Calculated properties

Task: estimate the r2SCAN result for a neutral Cr vacancy in Cu2Cr3AsS8 (space group R-3m) (28-atom cell).
Answer: average DOS within approximately ±0.4 eV of the Fermi level 0.416 states/eV per atom, spin polarisation of the electronic states near the Fermi level 27.82 %, net spin magnetisation per cell 10.45 μ_B and maximum local spin moment 2.767 μ_B

Task: estimate the r2SCAN result for a neutral vacancy on the Se sublattice in hexagonal KCuSe (space group #194) (periodic cell with 24 atoms).
Answer: average displacement of first-nearest-neighbor atoms away from the defect site 0.047 angstrom and largest atomic shift in the host crystal 0.047 angstrom

Task: estimate the r2SCAN result for a neutral Te vacancy (site 2 of 3) in Mg2Zn3S2Te3 (space group Cm) (30-atom cell).
Answer: average displacement of first-nearest-neighbor atoms away from the defect site -0.325 angstrom and largest atomic shift in the host crystal 0.550 angstrom

Task: estimate the MEAM (force field) result for the (111) L12 PtNi3 surface (space group #221) (film thickness 6.2 Å).
Answer: surface energy γ 1.61 J/m2

Task: estimate the PBEsol result for monoclinic Y8C4Bi (space group #12).
Answer: minimum optical phonon frequency ω_min at the Γ point (imaginary modes negative) 45.87 cm⁻¹

Task: estimate the rev-vdW-DF2 result for the (100) orthorhombic Rh5Ge2Si surface (space group #55) (film thickness 8.1 Å).
Answer: average DOS within approximately ±0.2 eV of the Fermi level 0.812 states/eV per atom

Q: What does LDA give for orthorhombic VWIr2 (space group #74)?
A: The average DOS within approximately ±0.4 eV of the Fermi level is 0.723 states/eV per atom.

Q: What does HSE06 give for a (100)-oriented film of YRh2Ga2 (approximately 8 Å thick, indexed in the ordered unit cell, with Al on the outermost Ga sites)?
A: The work function is 3.92 eV.

Task: estimate the PBEsol result for a neutral Co antisite on the Cr site in tetragonal CrCo4Ga3 (space group #123) (periodic cell with 32 atoms).
Answer: average DOS within approximately ±0.4 eV of the Fermi level 0.810 states/eV per atom, spin polarisation of the electronic states near the Fermi level 21.80 %, net spin magnetisation per cell 14.36 μ_B and maximum local spin moment 1.721 μ_B

Task: estimate the SCAN+rVV10 result for Cs2WOBr3Cl2 (space group Fmm2) (remark: doubtful: it includes the strain energy of another functional's geometry).
Answer: formation energy referenced to the I4mm phases of Cs2WOBr5 and Cs2WOCl5 4.174 meV/atom

Q: What does optB88-vdW give for a two-dimensional (2D) nanosheet of monoclinic TiPtSe4 (space group #12) (thickness 1 layer)?
A: The E_form is -0.66 eV atom⁻¹.

Task: estimate the HSE06 result for a neutral vacancy on the Sb sublattice (site 1 of 2) in weberite strontium pyroantimonate (44-atom cell, μ_i = μ_i(pure element)).
Answer: formation energy 14.66 eV

Task: estimate the rVV10 result for monoclinic W4SiSe7 (space group #12) (intermediate pair).
Answer: defect pairing energy (negative when pairing is favourable) -0.310 eV

Q: What does PBEsol give for Li substituting for Ni (next to 4 Fe, 6 Ni and 2 Pd) in tetragonal Fe2Pt2PdNi3 (space group #99) (1-in-12 replacement)?
A: The substitution energy E_sub is 0.17 eV.

Task: estimate the TM result for monoclinic NaLiMgZrSe4 (space group #10).
Answer: volume 21.3 A^3/atom

Task: estimate the r2SCAN result for BaSr2CaZr2Ti2O12 (space group R3m).
Answer: computed electronic band gap 2.98 eV

Task: estimate the HSE06 result for Na2MnNiO4 (space group P2/m).
Answer: computed largest energy gap near the Fermi level 1.673 eV, computed electronic gap between occupied and empty levels 1.673 eV and maximum local spin moment 3.031 μ_B

Q: What does LDA give for In substituting for Al in trigonal Ca2Al2Se5 (space group #164) (1-in-8 replacement)?
A: The computed largest energy gap near the Fermi level is 0.434 eV and the computed electronic gap between occupied and empty levels is 0.434 eV.

Q: What does r2SCAN give for orthorhombic HfPd5Si (space group #65)?
A: The average DOS within approximately ±0.4 eV of the Fermi level is 0.246 states/eV per atom.

Task: estimate the PBEsol result for Cs substituting for K in KTaO3 (space group Pm-3m) (1 in 8) (remark: doubtful).
Answer: substitution energy E_sub 1.29 eV

Q: What does r2SCAN give for the (110) tetragonal La2AgCu surface (space group #123) (film thickness 5.2 Å)?
A: The work function is 2.74 eV.

Q: What does PBEsol give for Ga substituting for Pt in Sr2TiPtO6 (space group I4/m) (1 in 4) (remark: doubtful: the moment doesn't fit the electron count, so bands are partly filled on this k-mesh)?
A: The computed largest energy gap near the Fermi level is 1.131 eV and the computed electronic gap between occupied and empty levels is 0.000 eV.

Task: estimate the r2SCAN result for Nb2MoSi (space group P42/mmc).
Answer: computed electronic band gap 0.00 eV

Q: What does r2SCAN give for K2NiF4-type dicalcium silicate (space group #139)?
A: The lattice parameter a is 3.566 angstrom and the unit-cell parameter c is 11.64 angstrom.
In experiments on Ca2SiO4 (I4/mmm), a = 3.564, c = 11.66 Å (powder).

Task: estimate the HSE06 result for the (10-10) hexagonal Ca3NiIn3Ge2 surface (space group #189) (film thickness 6.3 Å) (remark: doubtful: it includes the strain energy of another functional's geometry).
Answer: surface energy γ 1.03 J/m2

Q: What does MACE-MPA-0 (machine-learned potential) give for O substituting for P (site 1 of 2) in In3NPAs (space group Cm) (1 in 6)?
A: The substitution energy E_sub is -1.82 eV.

Task: estimate the HSEsol result for the (110) tetragonal VW3Cr4 surface (space group #123) (film thickness 8.4 Å).
Answer: computed electronic band gap 0.00 eV

Task: estimate the optB86b-vdW result for the (0001) hcp calcium surface (film thickness 9.6 Å).
Answer: computed electronic band gap 0.00 eV
When bulk Ca (phase not stated) is measured, the band gap is 0 eV (metallic, no gap).

Q: What does r2SCAN+D3(BJ)-ATM give for Ru substituting for Cu in stannite copper zinc germanium sulfide (1-in-8 replacement)?
A: The substitution energy E_sub is 2.04 eV.

Q: What does HSE06 give for the (100) tetragonal Ta2NbGa2 surface (space group #127) (film thickness 10.3 Å)?
A: The work function is 4.34 eV.

Q: What does LDA give for monoclinic CrRh2Te4 (space group #12)?
A: The computed electronic band gap is 0.00 eV.

Task: estimate the HSE06 result for a (001)-oriented film of SrPtIn (approximately 14 Å thick, indexed in the ordered unit cell, with Ni on the outermost Pt sites).
Answer: average DOS within approximately ±0.2 eV of the Fermi level 0.425 states/eV per atom